According to r²SCAN, PbGe₂Te₃ in Cm (biaxial ε_∥ = +1%, (001) plane) (remark: without LO-TO splitting) has a top optical phonon of 158 cm⁻¹. According to PET-OMat-S (machine-learned potential), InAl₂Y₆Zn₃ in Immm (remark: without LO-TO splitting) has a top optical phonon of 246 cm⁻¹. At the r²SCAN level, AlAsO₄ in I4₁/amd (remark: without LO-TO splitting) shows a top optical phonon of 954 cm⁻¹. According to GGA-PBEsol, PdCs₂Te₂ in Immm (remark: without LO-TO splitting) has a top optical phonon of 200 cm⁻¹. At the DFT-LDA level, Cu3Au-type Ir₃Ti (biaxial ε_∥ = +1%, (001) plane) (remark: without LO-TO splitting) shows a top optical phonon of 217 cm⁻¹. At the GGA-PBEsol level, Rb₃CsS₂ in P4̄m2 (remark: without LO-TO splitting) shows a top optical phonon of 178 cm⁻¹. According to GGA-PBEsol, TaYO₄ in I4₁/amd (remark: without LO-TO splitting) has a top optical phonon of 920 cm⁻¹. Experiment gives TaYO4 (C2/c) a highest zone-centre phonon of 825 cm⁻¹ (powder, Raman at room temperature). According to HSE, ZnCd₃O₄ in P4̄3m (+1% biaxial (110) strain at constant perpendicular cell length) (remark: without LO-TO splitting) has a top optical phonon of 496 cm⁻¹. According to DFT-LDA, Cu₂C in Fm3̄m (remark: without LO-TO splitting) has a top optical phonon of 369 cm⁻¹. At the GGA-PBEsol level, AuAg₃La₂Si₄ in C222 (at 3 GPa) (remark: without LO-TO splitting) shows a top optical phonon of 447 cm⁻¹. According to GGA-PBEsol, Al₂In₃P₃As₂ in R3m (at 6 GPa) (remark: without LO-TO splitting) has a top optical phonon of 468 cm⁻¹. At the SG4 level, SnPdS₂ in R3̄m (remark: without LO-TO splitting) shows a top optical phonon of 231 cm⁻¹. According to rigid-ion Morse (force field), Zn6TiO8 in Fm-3m (remark: without LO-TO splitting) has a top optical phonon of 808 cm⁻¹. According to HSE, L11 NiCu in R3̄m (remark: doubtful; without LO-TO splitting) has a top optical phonon of 251 cm⁻¹. According to r²SCAN, Ni₂LaB₂C in I4/mmm (lattice fixed to that of LaIr₂B₂C) (remark: without LO-TO splitting) has a top optical phonon of 1126 cm⁻¹. At the PET-OMat-S (machine-learned potential) level, AgBaSi in P6₃/mmc (remark: without LO-TO splitting) shows a top optical phonon of 232 cm⁻¹. At the GGA-PBEsol level, Zr3Al3Si2C4 in P-3m1 (remark: without LO-TO splitting) shows a top optical phonon of 656 cm⁻¹. According to DFT-LDA, SrSeS in Cmcm (remark: without LO-TO splitting) has a top optical phonon of 334 cm⁻¹. According to HSE, SnMgO₃ in P2₁/m (-0.8% uniaxial deformation along [010]) (remark: without LO-TO splitting) has a top optical phonon of 733 cm⁻¹. At the GGA-PBEsol level, Ti₄MoC₅ in I4/m (remark: without LO-TO splitting) shows a top optical phonon of 673 cm⁻¹. At the MACE-MPA-0 (machine-learned potential) level, ilmenite NiTiO₃ (remark: not the ground state; without LO-TO splitting) shows a top optical phonon of 676 cm⁻¹. Experimentally, it has a highest zone-centre phonon of 705 cm⁻¹ (powder, Raman spectroscopy). According to optB88-vdW, WTaSSe₃ in P3m1 (remark: without LO-TO splitting) has a top optical phonon of 360 cm⁻¹. According to GGA-PBEsol, Cd5SeTe4 in Imm2 (remark: without LO-TO splitting) has a top optical phonon of 179 cm⁻¹. According to GGA-PBEsol, NiFePt₂Ca₄N₂ in I4/mmm (biaxial ε_∥ = -0.8%, (001) plane) (remark: without LO-TO splitting) has a top optical phonon of 862 cm⁻¹.